First-principles data

In the lab, GeTe (Fm-3m) shows a volume of 26.81 Å³/atom (diffraction).
Task: estimate the vdW-DF3-opt2 result for germanium monotelluride (GeTe) (P3m1).
Answer: mean atomic volume 30.3 A^3/atom

Q: What does PBE0 give for BiCdBaK2Sb (I2_12_12_1)?
A: The mean atomic volume is 40.6 A^3/atom.

Q: What does PET-OMat-S (machine-learned potential) give for Os2Mg2P (P4/mbm)?
A: The arithmetic mean of the Voigt and Reuss shear moduli is 49.82 GPa, the E_VRH is 134.0 GPa, the C11 is 267.6 GPa, the C12 is 219.2 GPa, the C13 is 52.52 GPa and the C33 is 198.4 GPa.

Task: estimate the HSE06 result for CuRhIr2 (Pmm2).
Answer: density of states within about 0.2 eV of the Fermi energy 0.678 states/eV per atom and mean Fermi velocity ⟨vF⟩ 4.966 10⁵ m/s

Q: What does evGW0@r²SCAN give for Al2Ga3As3P2 (Cm) (+1.5% shear, axes [001] and [010])?
A: The calculated min. direct gap is 2.088 eV.

Task: estimate the PBEsol result for Cd3HgSn4S4 (Cm).
Answer: ΔEf -0.22 eV/atom

Q: What does HSE06 give for Co2CaSi2 (I4/mmm)?
A: The minimum optical phonon frequency ω_min at the Γ point (imaginary modes negative) is 217.4 cm-1.

Task: estimate the LDA result for CaBa2Te3 (P-3m1) (remark: doubtful: it includes the strain energy of another functional's geometry).
Answer: ΔEf -1.73 eV/atom

Q: What does optB88-vdW give for Zr4Cu3PdAl4 (P2/m) (remark: doubtful: a missing or small moment may come from starting with too little spin, or none)?
A: The density of states within about 0.4 eV of the Fermi energy is 0.975 states/eV per atom and the maximum local spin moment is 0.000 μ_B.

Task: estimate the PBEsol result for Sn5S2Se2Te (R3m) ((10-10) in-plane biaxial strain of +2.4%).
Answer: mean atomic volume 26.7 A^3/atom

Task: estimate the PBEsol result for ZrYTe (P4/nmm) (lattice parameters set to ScZrTe values).
Answer: density of states within about 0.2 eV of the Fermi energy 0.541 states/eV per atom, Drude ħω_p (rms average over x, y and z) 3.679 eV, basal-plane Drude plasma energy ħω_p 4.185 eV, c-axis Drude plasma frequency 2.358 eV, (ρλ)_avg over directions 18.32 10⁻¹⁶ Ω m² and basal-plane ρλ 15.06 10⁻¹⁶ Ω m²

Task: estimate the PBEsol result for Zn2Sc (P-3m1).
Answer: mean atomic volume 16.4 A^3/atom

Q: What does r²SCAN+D3(BJ)-ATM give for ordered Ba0.5Sr0.5O4 (C2)?
A: The ΔEf is -1.13 eV/atom.

Task: estimate the LDA result for AlAgZr2 (P4/mmm) (ε_[110] = +1%, uniaxial) (remark: doubtful: the average over energy may be far from the value at the Fermi level itself, and can even change the other way).
Answer: density of states within about 0.2 eV of the Fermi energy 0.836 states/eV per atom

Task: estimate the HSE06 result for Cs3K3TeS2Se3 (R3).
Answer: ΔEf -1.03 eV/atom

Task: estimate the B1WC result for ordered Ga0.5Al0.5N (R-3m) (ε_[0001] = +2.25%, uniaxial).
Answer: calculated min. direct gap 3.617 eV

Task: estimate the PBEsol result for Ag2Ba2AsP (P-6m2).
Answer: ΔEf -0.79 eV/atom

Task: estimate the r2SCAN result for CaGaPO (P3m1).
Answer: mean atomic volume 17.9 A^3/atom

Task: estimate the r²SCAN+D3(BJ)+SOC result for In4GaN2Sb3 (R3m).
Answer: density of states within about 0.2 eV of the Fermi energy 0.161 states/eV per atom

Task: estimate the PBEsol result for CuPt2W (P4/mmm).
Answer: ΔEf -0.28 eV/atom

Q: What does WC give for PtPd2MnO6 (Cmmm) (+1.5% (001) biaxial strain, out-of-plane dimension fixed)?
A: The calculated Eg is 0.00 eV.

Q: What does WC give for ordered Si0.5Ge0.25Sn0.25 (R3m) (pressurized to 8 GPa)?
A: The density of states within about 0.2 eV of the Fermi energy is 0.126 states/eV per atom.

Q: What does r2SCAN give for ZnPb3S4 (Amm2)?
A: The minimum optical phonon frequency ω_min at the Γ point (imaginary modes negative) is -95.19 cm-1.

Task: estimate the HISS+SOC result for Tl2PbCl6 (P-3m1) (remark: without LO-TO splitting).
Answer: highest phonon wavenumber at q = 0 (without LO–TO splitting) 298 cm-1

Q: What does LDA give for ZnPt4La (Cmmm)?
A: The mean atomic volume is 17.6 A^3/atom.

Task: estimate the HSE06 result for Mg5S4Te (I-4m2) (+2.25% biaxial strain in the (001) plane, other dimensions held).
Answer: minimum optical phonon frequency ω_min at the Γ point (imaginary modes negative) 58.04 cm-1

Task: estimate the LDA result for γ′-Co3Ti.
Answer: net spin moment 0.64 μB per atom

Task: estimate the HSE06 result for SnInNb6 (Pm-3) (ε_[001] = +1%, uniaxial).
Answer: density of states within about 0.2 eV of the Fermi energy 1.128 states/eV per atom

Q: What does SevenNet-0 (machine-learned potential) give for open-framework silicon (Si24) ((010) in-plane biaxial strain of -1%)?
A: The minimum optical phonon frequency ω_min at the Γ point (imaginary modes negative) is 51.73 cm-1.

Task: estimate the r²SCAN+rVV10 result for MoSSe (P2_1/m) (lattice parameters set to ZrSSe values).
Answer: nearest-neighbor distance averaged over all atoms 2.479 Å and ⟨d⟩ from the Mo site to its 6 NNs 2.598 Å

Q: What does PBE0-1/3 give for CdMgSi2As4 (I-4) (ε_[110] = -2.4%, uniaxial)?
A: The calculated Eg is 3.05 eV.

Q: What does PET-OMat-S (machine-learned potential) give for RhNbO4 (Cmmm)?
A: The mean atomic volume is 11.5 A^3/atom.